{"formula": "orthorhombic barium metatitanate", "xc": "PBEsol", "remark": "doubtful", "hole mass (harmonic mean over directions) [m_e]": 1.197}
{"formula": "Mg2CoZn3", "sg": "#166", "xc": "MACE-MPA-0 (machine-learned potential)", "energy of formation [eV per atom]": -0.1}
{"formula": "ordered TiSe0.5S0.5", "sg": "#187", "case": "4/4 superlattice", "xc": "PBEsol", "density of states within about 0.4 eV of the Fermi level [states/eV per atom]": 0.347}
{"formula": "Mo2NiPt", "sg": "#25", "case": "1/1 superlattice", "xc": "WC", "density of states within about 0.4 eV of the Fermi level [states/eV per atom]": 0.768}
{"formula": "YbPdSb", "sg": "#216", "xc": "LAK", "density of states within about 0.4 eV of the Fermi level [states/eV per atom]": 0.709}
{"formula": "NpO2F2 (neptunyl difluoride)", "case": "2D form, parallel bilayer, O-on-O stacking", "xc": "r²SCAN+rVV10", "net moment [μB per atom]": 0.2}
{"formula": "Hg4SrBiAs", "sg": "R3m", "case": "1 + 1 superlattice", "xc": "LAK", "remark": "doubtful: it includes the strain energy of another functional's geometry", "energy of formation [eV per atom]": 0.0}
{"formula": "ordered BiSeI0.5Cl0.5", "sg": "#156", "case": "1/1 superlattice", "xc": "optPBE-vdW", "shear modulus (Hill average) [GPa]": 10.42, "Young's modulus (Hill average) [GPa]": 26.54, "highest zone-centre vibration of the computed cell [cm⁻¹]": 187.4, "Poisson's ratio (Hill average)": 0.274}
{"formula": "PtGe2 (platinum digermanide)", "sg": "#225", "xc": "r2SCAN", "density of states within about 0.4 eV of the Fermi level [states/eV per atom]": 0.390}
{"formula": "BaTaO3", "sg": "#221", "xc": "LDA", "remark": "doubtful: it includes the strain energy of another functional's geometry", "energy of formation [eV per atom]": -3.3}
{"formula": "Ru3P2", "sg": "P-3m1", "xc": "LAK", "density of states within about 0.4 eV of the Fermi level [states/eV per atom]": 0.518}
{"formula": "TaMoCr2C2", "sg": "#6", "xc": "AM05", "density of states within about 0.4 eV of the Fermi level [states/eV per atom]": 0.757}
{"formula": "Cd2Mg4S2Te3Se", "sg": "#8", "xc": "r2SCAN", "hole mass (harmonic mean over directions) [m_e]": 0.398}
{"formula": "SrLaLiSTe2", "sg": "#63", "xc": "r2SCAN", "lattice constant a [Å]": 4.477, "lattice constant b [Å]": 14.45, "lattice constant c [Å]": 10.99, "density [g/cm³]": 4.864, "mean distance to the nearest neighbour [Å]": 2.791, "mean distance from Li to its 4 nearest neighbours [Å]": 2.662}
{"formula": "ScCuSi", "sg": "#194", "xc": "rMS-RPBEl", "remark": "doubtful: it includes the strain energy of another functional's geometry", "energy of formation [eV per atom]": -0.6}
{"formula": "Ti2Zn3Rh3", "sg": "#166", "case": "2/2 superlattice", "xc": "PBEsol", "density of states within about 0.4 eV of the Fermi level [states/eV per atom]": 0.600}
{"formula": "chalcopyrite CuTlSe2", "xc": "PET-OMat-S (machine-learned potential)", "volume [Å³ per atom]": 27, "measured": "volume 24.81 Å³/atom (diffraction)"}
{"formula": "ZnSiSbAs", "sg": "Pc", "case": "2 + 2 superlattice", "xc": "M06-2X", "calculated band gap [eV]": 3.4}
{"formula": "LiSmTeSe", "sg": "#160", "case": "1/1 superlattice", "xc": "PBEsol", "calculated band gap [eV]": 0.0}
{"formula": "Yb2Eu2Bi2O", "sg": "#139", "case": "1/1 superlattice", "xc": "HSE06", "remark": "4f moments left out", "net moment [μB per atom]": 2.0}
{"formula": "marcasite-type ruthenium dinitride", "xc": "PBEsol+SOC", "remark": "doubtful: it includes the strain energy of another functional's geometry", "energy of formation [eV per atom]": 0.1}
{"formula": "ordered Ba0.5Sr0.5AuP", "sg": "#119", "case": "1/1 superlattice", "xc": "r²SCAN+SOC", "remark": "doubtful: it includes the strain energy of another functional's geometry", "energy of formation [eV per atom]": -1.0}
{"formula": "ordered Sr0.5Ca0.5IrO3", "sg": "#12", "case": "2/2 superlattice", "xc": "HSEsol", "calculated band gap [eV]": 0.0}
{"formula": "L10 VRh", "xc": "BLYP", "calculated band gap [eV]": 0.0}
{"formula": "TiGeO4", "sg": "#141", "xc": "r2SCAN", "remark": "doubtful", "hole mass (harmonic mean over directions) [m_e]": 1.390}
{"formula": "W2CoIr", "sg": "#51", "case": "1/1 superlattice", "xc": "PET-OMat-S (machine-learned potential)", "energy of formation [eV per atom]": -0.1}
{"formula": "Rb2K2AgAuP2", "sg": "Pm", "case": "2 + 2 superlattice", "xc": "PBE0", "calculated band gap [eV]": 2.4}
{"formula": "TaMnNi2", "sg": "#139", "xc": "PET-OMat-S (machine-learned potential)", "volume [Å³ per atom]": 13}
{"formula": "B1 zinc telluride", "xc": "SG4", "density of states within about 0.4 eV of the Fermi level [states/eV per atom]": 0.448}
{"formula": "VCoSiGe", "sg": "P21/m", "case": "2 + 2 superlattice", "xc": "GAM", "energy of formation [eV per atom]": -0.5}
{"formula": "AlB2 (aluminium diboride)", "sg": "#191", "xc": "r2SCAN", "bulk modulus [GPa]": 193, "measured": "bulk modulus 170 GPa"}
{"formula": "Ba2AgAuIn", "sg": "#47", "case": "1/1 superlattice", "xc": "r2SCAN", "density of states within about 0.4 eV of the Fermi level [states/eV per atom]": 0.578}